Crystal & Space group & System & Theory & Remark & Result & observed \\
\hline
ordered Sn$_{0.25}$Si$_{0.75}$ & P$\bar{4}$m2 & - & r²SCAN with the gap of HSE06, with independent particles & - & imaginary refractive index k of the film at 193 nm 2.78; refractive index n of the film at 193 nm 0.97; thickness for OD 3 at 193 nm 40 nm & - \\
BaCuSn$_{2}$ & Cmcm & - & r2SCAN meta-GGA & - & net magnetization 0.00 μB/atom & - \\
pyrite-type MgTe$_{2}$ & - & - & HSE06 hybrid DFT & - & calculated minimum direct energy gap 1.91 eV; volumetric mass density 5.28 g/cm^3; decomposition energy (negative if stable) -21 meV atom⁻¹ & - \\
Tb(SH)S & P2$_{1}$/m & - & HSE06 hybrid DFT & 4f levels left out & calculated bandgap 3.03 eV & - \\
Cu$_{2}$HgGeTeSe$_{3}$ & Cm & - & HSE06 hybrid DFT & - & net magnetization 0.00 μB/atom & - \\
ordered Ba$_{0.5}$Sr$_{0.5}$O & R$\bar{3}$m & - & Boltzmann equation in r²SCAN & - & off-diagonal fraction κ$_{OD}$/κ$_{L}$ at 300 K (BTE, r2SCAN) 5.71 %; r2SCAN Boltzmann-transport lattice thermal conductivity anisotropy (highest/lowest direction) at 300 K 1.02; smallest eigenvalue of the κ$_{L}$ tensor at 300 K (r2SCAN-BTE) 3.94 W m⁻¹ K⁻¹; average frequency-normalised phonon broadening at 300 K at the r2SCAN level 4.7 %; average lattice thermal conductivity at 300 K (r2SCAN) 3.96 W m⁻¹ K⁻¹ & - \\
marcasite-type RuAs$_{2}$ & Pnnm & - & HSE06 hybrid DFT & - & calculated minimum direct energy gap 1.55 eV; calculated band gap with SOC 0.97 eV & band gap 0.69 eV (powder, temperature-dependent resistivity) \\
MgFeGaO$_{4}$ & P4$_{1}$22 & (001) face & r2SCAN meta-GGA & - & γ$_{surf}$ 1.49 J m-2 & - \\